r²SCAN gives CoCu [P-6m2] a magnetic moment of 0.88 μB per atom. GGA-PBEsol gives Nb5MoC3B3 [P3m1, No. 156] a density of states within about 0.4 eV of the Fermi level of 0.444 states/eV per atom. LDA predicts that Li2TaNbO6 [R3, No. 146] (remark: doubtful) has an electron effective mass of 1.23 electron masses. GGA-PBEsol gives half-Heusler MgAuSn (under uniaxial strain of -1.2% in the [110] direction) a density of states within about 0.2 eV of the Fermi level of 0.341 states/eV per atom, a mean Fermi velocity of 9.977 10⁵ m/s, an energy relative to the unstrained cell of 0.981 meV/atom and a uniaxial stress, positive in tension of -1.085 GPa. GGA-PBEsol predicts that VMoSiN [R3m] (at 1.5 GPa) has a density of states within about 0.2 eV of the Fermi level of 0.666 states/eV per atom and a mean Fermi velocity of 3.277 10⁵ m/s. PBE+U gives Cs3NiFeO4 [Cmcm, No. 63] a volume of 21.7 Å³ per atom. rVV10 gives CuH4CoO4 [P-1] (+0.8% uniaxial strain along [100]) a magnetic moment of 0.40 μB per atom. GGA-PBEsol predicts that wurtzite CdTe [P63mc] has an elastic constant C33 of 72.26 GPa, an elastic constant C44 of 11.82 GPa, a Poisson's ratio (Hill average) of 0.349, a longitudinal speed of sound in a polycrystal of 3.214 km/s, a transverse speed of sound in a polycrystal of 1.548 km/s and an elastic Debye temperature of 160.1 K. Experiment gives CdTe (F-43m) a longitudinal speed of sound of 3.08 km/s. Experiment gives CdTe (zincblende, F-43m) a Poisson's ratio of 0.41, a transverse speed of sound of 1.7 km/s (300 K) and a Debye temperature of 160 K (calorimetric, low-temperature limit). GGA-PBEsol gives rutile GeO2 (at 5 GPa) a bulk modulus of 257 GPa. In the lab, GeO2 (rutile, P42/mnm) at ambient pressure shows a bulk modulus of 265 GPa (single crystal, isothermal, K' assumed 4, diamond anvil cell XRD). PBE+D3 predicts that In4Se3S [P3m1, No. 156] (-2% (0001) biaxial strain) has a theoretical smallest direct gap of 0.776 eV. r²SCAN predicts that Ga6AlAs3Sb4 [R3m, No. 160] has a density of states within about 0.4 eV of the Fermi level of 0.034 states/eV per atom. PW91 gives CuAuRe2O8 [I-4] an electron effective mass of 1.00 electron masses. GGA-PBE gives NiCuZn2 [Pmmm, No. 47] a volume of 12.5 Å³ per atom. GGA-PBEsol predicts that SnO2 [P6_222, No. 180] (remark: without LO-TO splitting) has a highest zone-center phonon of 880 cm⁻¹. Experiment gives SnO2 (rutile, P42/mnm) a highest zone-centre phonon of 779.2 cm⁻¹ (powder, Raman). LDA predicts that WSeTe [P6_3mc, No. 186] (-1.5% (0001) biaxial strain) has a volume of 21.3 Å³ per atom. MACE-MPA-0 (machine-learned potential) gives ZnSiO3 [Ibam] a volume of 14.5 Å³ per atom. As measured, ZnSiO3 (C2/c) has a volume of 11.05 Å³/atom (diffraction).